Computed values

We ran r2SCAN+U, at 300 K with vibrations on CsCr(CO3)2 [R-3, No. 148] and found that its mean atomic volume at T = 300 K including lattice vibrations from r2SCAN with a Hubbard U correction is 13.98 Å^3/atom.
Experimentally, MnO2 (P42/mnm) has a volume of 9.21 Å³/atom (diffraction). When MnO2 [Pbca] is calculated with r2SCAN+U, at 300 K with vibrations, the mean atomic volume at T = 300 K including lattice vibrations from r2SCAN with a Hubbard U correction is 9.73 Å^3/atom.
Experimentally, KFeO2 (Pbca) has a volume of 15.55 Å³/atom (diffraction). When KFeO2 [I-42d, No. 122] is calculated with r2SCAN+U, at 300 K with vibrations, the mean atomic volume at T = 300 K including lattice vibrations from r2SCAN with a Hubbard U correction is 15.99 Å^3/atom.
When BeMnAl2O6 [P-1, No. 2] is calculated with r2SCAN+U, at 300 K with vibrations, the mean atomic volume at T = 300 K including lattice vibrations from r2SCAN with a Hubbard U correction is 8.60 Å^3/atom.
We ran r2SCAN+U, at 300 K with vibrations on Al3CrO6 [R3] and found that its mean atomic volume at T = 300 K including lattice vibrations from r2SCAN with a Hubbard U correction is 8.92 Å^3/atom.